InPtSi in Pnma; r2SCAN; enthalpy of formation -0.33 eV per atom
C11H20N2S3 in P1; SevenNet-0+D3(BJ) (machine-learned potential); enthalpy of formation -0.18 eV per atom
Ir8Li3CuGe4 in I4/mmm; HSE06; enthalpy of formation -0.30 eV per atom
TiTaIrNi5 in Pmm2; SCAN (remark: doubtful: it includes the strain energy of another functional's geometry); enthalpy of formation -0.48 eV per atom
NiAuCo3In in P-6m2; LDA (remark: doubtful: it includes the strain energy of another functional's geometry); enthalpy of formation 0.28 eV per atom
CdZn2HgS4 in I-4; PBEsol; enthalpy of formation -0.60 eV per atom
CsMg2Cd2As3 in P-4m2; PET-MAD-S 1.6+D3(BJ) (machine-learned potential); enthalpy of formation -0.62 eV per atom
Ag2CdGeS3Se in Cm; HSE06; enthalpy of formation -0.43 eV per atom
InAu2Sb in P4/mmm; r2SCAN; enthalpy of formation -0.14 eV per atom
Ti2SiMoC4 in P3m1; MACE-MPA-0 (machine-learned potential); enthalpy of formation -0.02 eV per atom
Hg3Be4S3Te4 in R3m; PET-OMat-S (machine-learned potential); enthalpy of formation -0.27 eV per atom
Co2BiAsS2 in P21; r2SCAN; enthalpy of formation -0.30 eV per atom
CrFe2Ru in I4/mmm; BEEF-vdW (remark: doubtful: it includes the strain energy of another functional's geometry); enthalpy of formation 0.15 eV per atom
C2H4N2O2 in P21/c; rVV10; enthalpy of formation -0.48 eV per atom [experiment: formation enthalpy -331 kJ/mol, or -0.3431 eV/atom (from enthalpy of combustion)]
BaMgAg2V2O8 in P-3; r2SCAN; enthalpy of formation -2.39 eV per atom
Nd2Ru2Al2C in C2/m; PET-OMat-S (machine-learned potential); enthalpy of formation -0.50 eV per atom